Computed values

[r²SCAN] orthorhombic ordered CuGa0.5Al0.5S2 [Fmm2, No. 42]: mean atomic volume = 18 Å³/atom
[HSE03] tetragonal TaAl (0 0 1) [I4_1/amd, No. 141], 10.7 Å thin film: computed energy band gap = 0.0 eV; vs lab value: bulk TaAl (phase not stated): band gap 0 eV (metallic, no gap)
[SG4] Ca2Cu3InSn4 [P-4m2]: mean atomic volume = 22 Å³/atom
[HSE] Sr3Zn3Si2Ge [R32]: isotropic aggregate VP = 4.787 km s⁻¹, S-wave velocity of the polycrystalline material = 2.935 km s⁻¹, θD^el = 331.7 K
[GGA-PBEsol] ε-Fe2N-type W2C, point defect Sc_W, on 1 of 18 sublattice sites: N(E) within ~0.4 eV of EF = 0.496 states/eV per atom
[GGA-PBEsol] tetragonal Ta2MoGa2 (1 0 0) [P4/mbm, No. 127], 6.7 Å thin film: γ_surf = 2.7 J/m²
[AM05] cubic V6CrGa [Pm-3, No. 200]: computed energy band gap = 0.0 eV
[BEEF-vdW] tetragonal ScCuGa2 [P4/mmm, No. 123], point defect Hf_Sc, on 1 of 8 sublattice sites: N(E) within ~0.4 eV of EF = 0.485 states/eV per atom
[HSE03] rhombohedral SrIrZnSn [R3m, No. 160]: N(E) within ~0.4 eV of EF = 0.366 states/eV per atom
[r²SCAN] orthorhombic FeB [Cmcm, No. 63]: a = 2.906 Å, b-axis length = 7.596 Å, c-axis length = 2.925 Å; vs lab value: a = 2.951, b = 7.564, c = 2.953 Å (powder, X-ray diffraction, on the paper's own axes)
[HSE] tetragonal EuCoGe3 [I4mm, No. 107]: N(E) within ~0.4 eV of EF = 0.342 states/eV per atom, spin polarisation in the vicinity of the Fermi level = 17.31 %, largest single-site spin moment (m_max) = 6.881 Bohr magnetons
[PBEsol+DMFT] orthorhombic TbNiAl2 (0 0 1) [Cmcm, No. 63], 3.4 Å thin film: maximum dynamically screened moment of a d shell in the paramagnetic state = 0.057 Bohr magnetons, maximum short-time (τ = 0) d-shell moment = 0.991 Bohr magnetons, quasiparticle mass enhancement factor m*/mb = 1.061
[r²SCAN+rVV10] trigonal Sr2Cu3Al6 [P31m, No. 157]: N(E) within ~0.4 eV of EF = 0.407 states/eV per atom
[GGA-PBEsol] In2Ga5P2As5 [P1], Ge substituting for In (next to 4 As), 1 in 4 (remark: doubtful): substitutional energy = 0.9 eV
[r²SCAN] La2Pt6Zn, (0001) surface slab, thickness ≈ 12 Å, indices referred to the ordered cell: computed energy band gap = 0.0 eV
[HSE] YIr2O6, (11-20) film, about 10 Å thick (on the ordered crystal's own axes), with C for the outermost O: computed energy band gap = 0.0 eV
[r²SCAN] Cu3Au-type TiIr3, point defect Sc_Ti, on 1 of 8 sublattice sites: N(E) within ~0.4 eV of EF = 0.739 states/eV per atom
[SevenNet-0 (machine-learned potential)] tetragonal HfTiGe [P4/nmm, No. 129], neutral point defect O_i, 24-atom supercell, referenced to the pure elements: formation energy = -3.9 eV
[r²SCAN+D3(BJ)-ATM] monoclinic ordered WSe1.5Te0.5 [P2/m, No. 10]: effective mass of electrons = 0.51 mₑ
[GGA-PBEsol] hexagonal Pd2Sn3 [P6_3/mmc, No. 194]: mean atomic volume = 21 Å³/atom
[r²SCAN] monoclinic Cs2Li2ThSe4 [C2/m, No. 12], neutral point defect V_Se (3-fold site), 27-atom supercell: average outward displacement of the defect's nearest neighbors = -0.013 Å, maximum host-atom displacement = 0.072 Å
[TASK] tetragonal GaAl2AsSb2 [I-4m2, No. 119]: effective mass of electrons = 0.14 mₑ
[HSE06+D3(BJ)] trigonal ordered Ga0.625Al0.375Se0.5S0.5 [P3m1, No. 156], point defect Te_S (site 1 of 4), on 1 of 12 sublattice sites: computed largest Eg near the Fermi energy = 1.577 eV, computed HOMO-LUMO energy gap ΔEHL = 1.577 eV
[HSE] TiRh2, (010) surface slab, t ≈ 12 Å, outermost Ti atoms replaced with Mn: N(E) within ~0.2 eV of EF = 0.655 states/eV per atom, spin polarisation in the vicinity of the Fermi level = -1.39 %, largest single-site spin moment (m_max) = 4.425 Bohr magnetons
[HSE] tetragonal PdPb2 [I4/mcm, No. 140]: mean atomic volume = 23 Å³/atom; vs lab value: volume 22.95 Å³/atom (diffraction)
[r²SCAN] BaSrFe4Se8 [P4/m] (remark: not the ground state; doubtful: the cell and its end members may not have kept one structure): enthalpy of mixing ΔH_mix from the I4/m end members BaFe2Se4 and SrFe2Se4 = -96.67 meV/atom
[HSE] orthorhombic MgLa3Pt2AuIn2 [Amm2, No. 38]: computed energy band gap = 0.0 eV
[r²SCAN+rVV10] rhombohedral KScSe2 (11-20) [R-3m, No. 166], 9.9 Å thin film: valence band maximum below the vacuum level = 4.6 eV
[r²SCAN+rVV10] KAgC2 [P4/mmm], (110) surface, 14.9 Å film: γ_surf = 0.2 J/m²
[HISS+SOC] trigonal PbZnTe2 [P3m1, No. 156], two-dimensional crystal, 2-layer: computed Eg (direct) = 1.485 eV, hole effective mass mh* harmonically averaged over directions = 0.575 mₑ
[vdW-DF3-opt1] trigonal LaAuZnAs2 (11-20) [P3m1, No. 156], 6.5 Å thin film: valence band maximum below the vacuum level = 4.2 eV
[TASK] rhombohedral Pt3Au2 (10-11) [R-3m, No. 166], 9.7 Å thin film: N(E) within ~0.2 eV of EF = 0.981 states/eV per atom